DFT results

Rh2CuTi3 (Cmmm), on the lattice of Rh2CuAl3 by HSE06 hybrid DFT => calculated E_gap 0.00 eV
Ag-Tl compound Ag2Tl (Cm, monoclinic) by BEEF-vdW => calculated E_gap 0.00 eV
Nb4WMo (P-3m1) by HSE06 hybrid DFT => calculated E_gap 0.00 eV
ordered RuGa0.5Al0.5 (Fm-3m, cubic), on the lattice of Co2GaAl by LDA (VWN) => calculated E_gap 0.00 eV
rock-salt SbAl (Fm-3m) by DFT-LDA => calculated E_gap 0.00 eV [experimental value: SbAl (F-43m): band gap = 1.63 eV (300 K, bulk)]
ordered Mg0.5Zn0.5O (P4/mmm, tetragonal), -1.5% uniaxial strain along [110] by HSE06 hybrid DFT => calculated E_gap 3.37 eV [experimental value: Mg0.5Zn0.5O (alloy, P63mc): band gap = 4.5 eV (film)]
W2SeSTe2 (Pm, monoclinic) by HISS => calculated E_gap 1.00 eV
Ag-Cu-Al compound Ag2CuAl3 (P3m1, trigonal) by WC => calculated E_gap 0.00 eV
CdHg2Zn2Se5 (cadmium mercury zinc selenide) (I-4m2, tetragonal), -1% biaxial strain in the (001) plane by HSE06 hybrid DFT => calculated E_gap 0.94 eV
gamma′-GaSe, -1.5% biaxial strain in the (0001) plane by HSEsol => calculated E_gap 2.03 eV [experimental value: unstrained GaSe (ε): band gap = 2.0 eV (298 K, direct)]
ScAuO2 (R-3m), +3% biaxial strain in the (0001) plane, other dimensions held by rev-vdW-DF2 => calculated E_gap 2.00 eV
Gd4O4SeS (C2/m) by r2SCAN meta-GGA => calculated E_gap 2.57 eV